First-principles data

According to r2SCAN+U, MnCr2O4 (Fd-3m) has a volume of 10.8 Å³/atom. Measurements on it find a volume of 10.72 Å³/atom (diffraction).
At the r2SCAN+rVV10 level, thortveitite-type Cd2V2O7 shows a volume of 13.9 Å³/atom. As measured, Cd2V2O7 (P-1) has a volume of 12.79 Å³/atom (296 K, diffraction).
According to r2SCAN+rVV10, ordered Ba0.2Sr0.6Ca0.2O (I4mm, no. 107) has a volume of 17.3 Å³/atom.
At the r²SCAN level, PtRhO4 (P2/m, no. 10) shows a volume of 10.6 Å³/atom.
According to r²SCAN, MoAs2P6 (C2/m, no. 12) has a volume of 19.1 Å³/atom.
At the r²SCAN level, Rb2AuAlC6 (Pmm2, no. 25) shows a volume of 21.6 Å³/atom.
At the r²SCAN level, Ni2Pd4CuZn (P4/mmm, no. 123) shows a volume of 13.3 Å³/atom.
According to r²SCAN, LaOsO4 (C2/c, no. 15) has a volume of 12.8 Å³/atom.
According to r2SCAN+U, FrFeSn2O6 (Cm, no. 8) has a volume of 18.7 Å³/atom.
According to r2SCAN+U, Li2Co2GeO5 (Cc, no. 9) has a volume of 11.1 Å³/atom.
According to r²SCAN, RbCoCrF6 (F-43m) has a volume of 14.0 Å³/atom.
At the r²SCAN level, CaS2O7 (C2, no. 5) shows a volume of 14.8 Å³/atom.